First-principles data

* AlWN2 (P-3m1): PET-OMat-S (machine-learned potential) K0 310 GPa
* TiTaRu2 (P4/mmm): MACE-MPA-0 (machine-learned potential) K0 225 GPa
* B1 magnesium selenide: GGA-PBE unit-cell edge length a 5.508 Å, volumetric mass density 4.105 g cm⁻³, avg. NN distance rNN 2.754 Å [expt.: a = 5.46 Å (rock salt, 300 K, X-ray diffraction), density 4.21 g/cm³ (rock salt)]
* Li2Mg3As2Se (P4/mmm): PET-OMAD-S (machine-learned potential) lowest zone-center optical phonon frequency (negative if imaginary) 51.30 cm-1
* tetragonal perovskite lead titanium oxide, (001) in-plane biaxial strain of +2%: r²SCAN (remark: without LO-TO splitting) maximum zone-center phonon frequency (no LO-TO splitting) 692 cm-1 [expt.: unstrained PbTiO3 (tetragonal perovskite, P4mm): highest zone-centre phonon 626.8 cm⁻¹ (ceramic, 300 K, unpolarised Raman)]
* GeSn2N4 (P2_1/m): B3LYP calculated bandgap energy 2.25 eV
* BST50 (Fm-3m): r²SCAN calculated direct band gap 2.291 eV [expt.: BaSrTi2O6 (alloy, Pm-3m): smallest direct gap 3.96 eV (film, optical transmittance)]
* Co3Ni3Sn4S4 (Cm), (001) in-plane biaxial strain of -1.6%: PET-OMat-S (machine-learned potential) strain-induced change in total energy 4.025 meV per atom, average in-plane normal stress (+ tensile, − compressive) -2.593 GPa
* GaAl2PAs2 (I-4m2), (001) in-plane biaxial strain of +3%: PET-OMAD-S (machine-learned potential) strain-induced change in total energy 12.05 meV per atom, average in-plane normal stress (+ tensile, − compressive) 2.866 GPa
* Hg3Zn5S8 (P3m1), (0001) in-plane biaxial strain of +2%: Stillinger-Weber (force field) volume per atom 22.1 Å³/atom
* Pb4Se3Te (C2/m): PBEsol0 calculated direct band gap 1.299 eV
* TiAs (Fm-3m): r²SCAN elastic tensor component C44 49.92 GPa, ν (Hill average) 0.255, longitudinal sound speed in the polycrystalline material 6.138 km/s, polycrystalline shear wave velocity 3.518 km/s, Debye temperature ΘD from the average sound velocity 449.9 K
* Lu2ScAlO6 (I4/m), 4 GPa: GGA-PBE (remark: doubtful) orientationally averaged effective hole mass (harmonic average) 1.080 m_0
* SnSiC2 (P6_3mc): PET-OMAD-S+D3(BJ) (machine-learned potential) elastic tensor component C44 80.75 GPa
* Zr2CoAuSn2 (R3m): MACE-MPA-0 (machine-learned potential) (remark: without LO-TO splitting) maximum zone-center phonon frequency (no LO-TO splitting) 231 cm-1
* Ge3Si13 (Cm), +2% strain applied along the [100] axis: Tersoff (force field) strain-induced change in total energy 4.141 meV per atom, uniaxial normal stress (compression negative) 3.230 GPa
* BaGd2S4 (Pnma): PBE+U unit-cell edge length a 12.36 Å, lattice constant b 4.102 Å, lattice parameter c 14.71 Å
* HfSiC2 (Cm): GGA-PBEsol orientationally averaged effective hole mass (harmonic average) 1.101 m_0
* SnPtS3Se, two-dimensional crystal, uniaxially strained by +1.5% along a shortest lattice vector: MACE-MPA-0+D3(BJ) (machine-learned potential) strain-induced change in total energy 1.839 meV per atom, uniaxial stress (tension positive) 1.031 N/m
* CdCoO2 (Pmc2_1): GGA-PBE density of states N(E) averaged over approximately EF ± 0.2 eV 0.276 states/eV per atom, spin polarisation of the electronic states near the Fermi level -82.40 %, maximum spin magnetic moment on a single atom 2.681 Bohr magnetons
* RuCoIrSi6 (I4mm): GGA-PBE N(EF) 0.437 states/eV per atom
* CuInSnO4 (Pmc21): r²SCAN largest Cu–ligand distance in the first coordination shell 2.298 Å
* CoPd6Si (P4/mmm): LDA unit-cell edge length a 3.810 Å, lattice parameter c 7.442 Å, volumetric mass density 11.15 g cm⁻³, avg. NN distance rNN 2.659 Å
* 3C-germanium carbide, (001) in-plane biaxial strain of -2%: r²SCAN volume per atom 11.6 Å³/atom
* fergusonite YNbO4 (C2/c): rev-vdW-DF2 orientationally averaged effective hole mass (harmonic average) 1.798 m_0
* YLuCl6 (C2), +0.5% strain applied along the [100] axis: PBE+D3(BJ) volume per atom 29.5 Å³/atom
* TaGe (F-43m): GGA-PBE density of states N(E) averaged over approximately EF ± 0.2 eV 0.852 states/eV per atom, avg. Fermi velocity vF 3.670 10⁵ m/s
* palladium (Fm-3m): GGA-PBE K0 168 GPa [expt.: bulk modulus 180.8 GPa (fcc)]
* Cd3In (Pm-3m): GGA-PBEsol density of states N(E) averaged over approximately EF ± 0.2 eV 0.366 states/eV per atom, avg. Fermi velocity vF 12.88 10⁵ m/s
* TiVO4 (P-42_1m), (001) biaxial strain, ε∥ = +1.5%, ε⊥ = 0: LAK calculated bandgap energy 0.00 eV
* delta-AuSn (P63/mmc), +3% biaxial strain in the (10-10) plane, other dimensions held: GGA-PBEsol (remark: doubtful) strain-induced change in total energy 22.66 meV per atom
* α-chromic oxide, 10 GPa: GGA-PBE volume per atom 9.3 Å³/atom [expt.: Cr2O3 (R-3c) at ambient pressure: volume 9.64 Å³/atom (298 K, diffraction)]